First-principles data

compound  space group  system  functional  remark  result  experiment
LuY₂ScO₆  P3m1  -  HSE06  -  density 6.464 g/cm³; mean distance to the nearest neighbour 2.198 Å; lattice constant a 3.567 Å; lattice constant c 11.51 Å; mean distance from the Sc site to its 7 nearest neighbours 2.279 Å  -
V₂Zr₄C₃  P31m  -  PBEsol  -  computed band gap 0.00 eV  -
Au2HgSiS2Se2  C2  -  PET-OMat-S (machine-learned potential)  -  energy of formation -0.24 eV/atom  -
GaCaSrSbO₆  I4̄  -  MACE-MPA-0 (machine-learned potential)  -  energy of formation -2.37 eV/atom  -
Al2AsSb  Pmn21  on the lattice of Ga2AsSb  HSE06  -  computed band gap 1.42 eV  -
Al₅P₂As₂N  R3m  -  HSEsol  -  mean electron mass 0.21 m_e  -
MoNbCN  R3m  at p = 2.5 GPa  TPSS  -  volume 10.9 Å³/atom  -
Zn₄ScMg  Pmmm  -  PBEsol  -  density of states within about 0.2 eV of the Fermi level 0.448 states/eV per atom; shear modulus (Hill average) 43.22 GPa; Young's modulus (Hill average) 108.8 GPa; Poisson's ratio (Hill average) 0.259; longitudinal speed of sound in a polycrystal 4.888 km/s; transverse speed of sound in a polycrystal 2.788 km/s  -
AlGe2Sb  I-42d  +1.6% biaxial strain in the (001) plane, other dimensions held  HSE06  without LO-TO splitting  top optical phonon 356 cm-1  -
GaBNP  P3m1  at 6 GPa  r2SCAN  -  lattice constant a 3.153 Å; lattice constant c 5.308 Å; density 4.561 g/cm³; mean distance to the nearest neighbour 1.764 Å; shortest distance from P to its first shell of neighbours 1.959 Å; longest distance from P to its first shell of neighbours 1.959 Å  -
Ta3AlC2  P63/mmc  at 16 GPa  PBEsol  -  volume 12.3 Å³/atom  Ta3AlC2 (P63/mmc) at ambient pressure: volume 13.32 Å³/atom (293 K, diffraction)
Ti₂PbMgO₆  Pmm2  -  r2SCAN  doubtful  mean electron mass 1.03 m_e  -